Computed values

Within r2SCAN+rVV10, tetragonal Mg$_4$GaSn$_5$ (No. 123) (+3% uniaxial strain along [110]) is found to have an optical reflectance for 589 nm light of 73.93 %, a real refractive index (589 nm) of 2.423, an extinction coefficient k at 589 nm of 5.046, a real refractive index (193 nm) of 0.228 and an extinction coefficient k at 193 nm of 2.107.

Within PBEsol+DMFT, hexagonal FePdS$_2$ (No. 187) (on the lattice of VPdS2) is found to have a max. long-lived d moment (PM state) of 1.152 μ_B, a highest instantaneous on-site magnetic moment of the d electrons of 2.051 μ_B and a mass enhancement m*/m of 2.115.

Within r²SCAN, rhombohedral Fe$_4$CoSn$_2$ (No. 166) (at 6 GPa) is found to have a lattice parameter a of 4.207 Å, a lattice parameter c of 18.61 Å, a mass density of 9.077 g cm⁻³, a mean nearest-neighbour distance of 2.470 Å, a minimum first-shell distance around Sn of 2.599 Å and a distance from tin to the furthest atom in its first coordination sphere of 3.181 Å.

Nb2C (P-3m1) (+1.5% biaxial strain in the (10-10) plane) was studied in r²SCAN, where its density of electronic states g(E) within roughly 0.2 eV on either side of the Fermi level equals 0.332 states/eV per atom, its Fermi velocity averaged over the Fermi surface equals 3.508 10⁵ m/s, its strain energy equals 8.015 meV atom⁻¹ and its mean in-plane stress (negative in compression) equals 5.888 GPa.

Within ωB97X, tetragonal MgSnSb$_2$ (No. 122) is found to have a theoretical band gap of 4.73 eV.

Within GGA-PBEsol, Fe3CoPdMn (P3m1) is found to have an atomic volume of 11.9 Å^3/atom.

Within MS-PBEl, delta′-Ti2N (I41/amd) is found to have an atomic volume of 12.7 Å^3/atom. In experiments on it, the volume is 12.58 Å³/atom (diffraction).

monoclinic ScYSe$_3$ (No. 11) was studied in GGA-PBEsol, where its formation enthalpy equals -1.76 eV per atom.

monoclinic CoPd$_2$Ni$_6$ (No. 12) was studied in WC, where its total magnetic moment per atom equals 0.73 Bohr magnetons per atom.

tetragonal ordered RhPdSb$_{0.5}$As$_{0.5}$ (No. 99) was studied in GGA-PBEsol (remark: doubtful: the cell is unstable against strain in DFT), where its stiffness matrix element C11 equals 222.1 GPa, its stiffness matrix element C12 equals 135.7 GPa, its stiffness matrix element C13 equals 132.4 GPa, its stiffness matrix element C33 equals 295.3 GPa and its stiffness matrix element C44 equals -30.30 GPa.

monoclinic C$_6$H$_3$Cl$_2$NO$_2$ (No. 11) (at 6 GPa) was studied in AM05 (remark: doubtful), where its orientationally averaged effective hole mass (harmonic average) equals 3.717 m₀.

Within PET-MAD-S 1.6 (machine-learned potential), In3AlGa2P3Sb3 (P31m) is found to have a formation enthalpy of -0.30 eV per atom.